Simulation summary

Q: What does r²SCAN give for bismuth orthoniobate in C2/c (+1.5% biaxial strain in the (010) plane, other dimensions held)?
A: The calculated lowest direct bandgap is 3.140 eV.
Experimentally, unstrained BiNbO4 (P-1) has a band gap of 3.36 eV (powder, diffuse reflectance).

Q: What does r²SCAN give for A15 V₃Ir (+2.4% biaxial strain in the (110) plane)?
A: The cell volume per atom is 13.9 Å^3/atom.
As measured, unstrained V3Ir (Pm-3n) has a volume of 13.70 Å³/atom (diffraction).

Q: What does HSE give for zinc diphosphide in Pna2₁ (at 20 GPa)?
A: The calculated energy band gap is 1.95 eV.
Measurements on ZnP2 (β, monoclinic) at ambient pressure find a band gap of 1.6 eV (single crystal, exciton series limit, exciton absorption series).

Task: estimate the LDA result for rubidium tetrachloroaurate(III) in C2/c (remark: doubtful: it includes the strain energy of another functional's geometry).
Answer: formation energy per atom -1.10 eV atom⁻¹
As measured, it has a formation enthalpy of -614 kJ/mol (isoperibol solution calorimetry).